Simulation summary

Sn3Ge4C3 [Cm, no. 8]
functional: DFT (PBE)
mean distance from C to its 4 nearest neighbours: 2.199 Å

MgZnTe2 (11-20) [P3m1, no. 156], 8.8 Å film
functional: DFT (PBEsol)
ionization potential: 5.62 eV

α-PbO2-type germanium oxide (001), 9.6 Å film
functional: RPBE
theoretical band gap: 2.43 eV
expt.: bulk GeO2 (rutile, P42/mnm): band gap 4.68 eV (10 K, optical absorption)

Ti4Mn2BeOs [P4/mmm]
functional: DFT (r2SCAN)
remark: doubtful
density of states within about 0.4 eV of the Fermi level: 0.748 states/eV per atom

InSb2Se4Br [C2/m, no. 12], two-dimensional crystal, 1 layer
functional: DFT-LDA
ionization potential: 5.82 eV

LaNi2Pt3 [Cmmm, no. 65]
functional: DFT (PBE)
net moment: 0.13 μB per atom

ZrSiO4, (001) film, about 13 Å thick, with Se for the outermost O
functional: HSE06@PBE
electron affinity: 3.65 eV

zinc blende aluminum nitride, neutral Al vacancy defect, 54-atom cell
functional: DFT (PBEsol)
net spin moment of the cell: 3 μB
largest spin moment on one atom: 0.434 μB